compound, symmetry, case, theory, average volume per atom [Å³ per atom], observed
Cu2HgGeS2Te2, C2, +2% biaxial strain in the (010) plane, PET-OMat-S (machine-learned potential), 25.0, -
Mg3Zr2TiN6, C2/m, -, HSE, 10.8, -
BaPd2Ga, R-3m, -, BEEF-vdW, 24.5, -
Al4Te4BrClI2, P1, -, PET-MAD-S 1.6+D3(BJ) (machine-learned potential), 34.9, -
K2ZrF6 (potassium hexafluorozirconate), P-31m, -, GGA-PBEsol, 18.1, K2ZrF6 (Cmcm): volume 14.46 Å³/atom (diffraction)
rock-salt calcium selenide, Fm-3m, +0.5% strain applied along the [111] axis, DFT-LDA, 24.5, -
Hf3TiTa4Ge4, I4mm, -, GGA-PBEsol, 17.6, -
MgZnTe2, Pmc2_1, -, GGA-PBEsol, 30.6, -